Simulation summary

compound; space group; case; method; result; experiment
monoclinic Ru6ZnSi5; No. 12; -; r²SCAN; "a-axis lattice constant 7.159 Å; b-axis length 12.37 Å; c lattice constant 4.122 Å"; -
trigonal Co11Pd3; No. 156; nickel-on-palladium substitution (site 3 of 3), dopant: Ni, 16.7%; GGA-PBEsol; "a-axis lattice constant 2.536 Å; c lattice constant 28.36 Å; average distance from the dopant site to its 12 nearest neighbors 2.494 Å; change in average atomic volume -1.443 %"; -
triclinic MoNCl3; No. 2; -; r²SCAN+rVV10; "a-axis lattice constant 7.737 Å; b-axis length 8.115 Å; c lattice constant 9.104 Å; ρ_calc 2.934 g/cm3; nearest-neighbor distance averaged over all atoms 2.052 Å; mean interlayer d-spacing 6.706 Å"; a = 9.14, b = 7.67, c = 8.15 Å (X-ray diffraction, on the paper's own axes), density = 2.93 g/cm³ (X-ray density)
rhombohedral MnFe5Ni; No. 160; cobalt-on-iron substitution (site 4 of 5), dopant: Co, 5%; r²SCAN; "a-axis lattice constant 2.573 Å; c lattice constant 44.33 Å; average distance from the dopant site to its 12 nearest neighbors 2.580 Å; change in average atomic volume 1.409 %"; -